When Sn3SiO8 (space group C2/m) is calculated with HSE06 hybrid DFT, the computed smallest direct gap is 2.703 eV.
As measured, GaAs (F-43m) has a volume of 22.59 Å³/atom (diffraction). When GaAs (space group P6₃/mmc) is calculated with GFN1-xTB (tight binding), the volume is 20 Å³/atom.
We ran r2SCAN+D3(BJ) on AuAlF₄ (space group Cmmm) (remark: doubtful) and found that its hole mass (harmonic mean over directions) is 1.688 m_e.
We ran DFT-LDA on ErP₂ (space group P6/mmm) and found that its density of states within about 0.2 eV of the Fermi level is 4.408 states/eV per atom, its mean Fermi velocity is 0.767 10⁵ m/s, its spin polarisation near the Fermi level is -90.49 % and its largest spin moment on one atom is 2.357 μB.
We ran GLLB-SC on Mg3Cd4HgTe8 (space group Pm) and found that its hole mass (harmonic mean over directions) is 0.300 m_e.
We ran Tersoff (force field) on hexagonal-diamond Ge (space group P6₃/mmc) (-1.2% biaxial strain in the (0001) plane) and found that its energy relative to the unstrained cell is 3.826 meV/atom and its mean in-plane stress, positive in tension is -2.304 GPa.
Experiment gives Pd (Fm-3m) a volume of 14.71 Å³/atom (diffraction). We ran GFN1-xTB (tight binding) on bcc Pd and found that its volume is 16 Å³/atom.
When Sn₃SO₆ (space group Cmcm) (on the lattice of Pb3SO6) is calculated with rev-vdW-DF2, the mean electron effective mass is 0.98 m_e.
We ran PET-OMAD-S (machine-learned potential) on Cs₄Si₃Te₃ (space group Fmm2) (remark: without LO-TO splitting) and found that its highest zone-center phonon frequency is 412 cm-1.
When MgTaNbO₆ (space group P4̄2₁m) (-1.6% uniaxial strain along [001]) is calculated with r2SCAN meta-GGA, the lattice constant a is 4.749 Å, the lattice constant c is 9.040 Å, the density is 6.420 g/cm³, the mean distance to the nearest neighbour is 1.982 Å, the shortest distance from Ta to its first shell of neighbours is 1.969 Å and the longest distance from Ta to its first shell of neighbours is 1.996 Å.
When LaTeCl (space group P4/nmm) (-3.6% uniaxial strain along [110], other dimensions held) is calculated with SCAN, the mean electron effective mass is 0.41 m_e.
When an atomically thin sheet of SbVC₂ (+2.4% biaxial strain in its plane) is calculated with DFT (PBE) (remark: doubtful), the shortest distance from V to its first shell of neighbours is 1.976 Å and the longest distance from V to its first shell of neighbours is 1.977 Å.